Simulation summary

Formula  Space group  System  Theory  Remark  Volume [Å³/atom]  experiment
PbGePAs  Cm  -  revPBE+D3(BJ)  doubtful  20.8  -
TiAlW4  Cmme  2 + 2 superlattice  PBE  -  16.1  -
Co3Ir  P63/mmc  -  PBE  -  11.8  -
NbCoPtAl  No. 47  -  MACE-MPA-0 (machine-learned potential)  -  14.4  -
ordered ZnS0.5Te0.5  No. 115  -  SevenNet-l3i5 (machine-learned potential)  -  24.8  -
Ag2CoSn  No. 6  -  PET-OMat-S (machine-learned potential)  -  17.4  -
GeO2  I41/amd  -  r²SCAN  -  10.4  GeO2 (P42/mnm): volume = 9.26 Å³/atom (diffraction)
Y2TaNbO8  P1  2 + 2 superlattice  MACE-MPA-0 (machine-learned potential)  -  12.4  -
ordered NiPdSi0.5Ge1.5  No. 6  2/2 superlattice  PBEsol  -  14.2  -
AuPd2  No. 164  -  PBEsol  -  15.4  -
LaScTa2O8  No. 8  -  SevenNet-l3i5 (machine-learned potential)  -  13.9  -
cubic SrHfO3  Pm-3m  -  MACE-MPA-0 (machine-learned potential)  -  14.2  -
4H-Ag  No. 194  -  WC  -  16.8  volume = 18.04 Å³/atom (diffraction)
cubic antiperovskite Li3OCl  -  -  PBEsol  -  11.3  -
ordered W0.5Mo0.5PAs  No. 8  -  r²SCAN  -  15.9  -
Pb3CdSe2S2  No. 160  2/2 superlattice  PET-OMat-S (machine-learned potential)  -  26.8  -
Sn2SiGeC4  P-4m2  2 + 2 superlattice  PET-MAD-S 1.6 (machine-learned potential)  -  13.5  -
V  No. 229  -  PBE  -  13.5  volume = 13.89 Å³/atom (diffraction)
ZnHgHf2O6  R-3  2 + 2 superlattice  PBE  -  12.5  -
ordered Cd0.5Zn0.5Te0.25Se0.5S0.25  No. 160  2/2 superlattice  SevenNet-l3i5+D3(BJ) (machine-learned potential)  -  26.1  -
SnGeSi6  P3m1  1 + 1 superlattice  LDA  -  21.3  -
Hf2PtAl  No. 47  -  r²SCAN  -  18.0  -
CaCl2  Fm-3m  -  SevenNet-l3i5 (machine-learned potential)  -  25.6  CaCl2 (Pnnm): volume = 28.09 Å³/atom (diffraction)
ordered CdS0.5Se0.5  No. 115  -  Stillinger-Weber (force field)  -  26.2  -
TaVCN  P3m1  -  PBEsol  -  9.9  -
fluorite-type SrCl2  No. 225  -  PBE  -  29.0  volume = 28.23 Å³/atom (diffraction)
Hg2SeTe  P3m1  -  Stillinger-Weber (force field)  -  30.8  -
rocksalt NaCl  No. 225  -  PBEsol  -  22.0  volume = 21.99 Å³/atom (293 K, diffraction)
BiAlO3  No. 160  -  MACE-MPA-0+D3(BJ) (machine-learned potential)  -  11.4  -
ordered Sn0.25Si0.375Ge0.375  No. 4  2/2 superlattice  GFN1-xTB (tight binding)  -  25.0  -
TaWN  No. 156  3/3 superlattice  PET-OMat-S (machine-learned potential)  -  12.8  -
ordered In0.75Ga0.25Te0.5S0.5  No. 156  -  PBE+D3(BJ)  -  29.2  -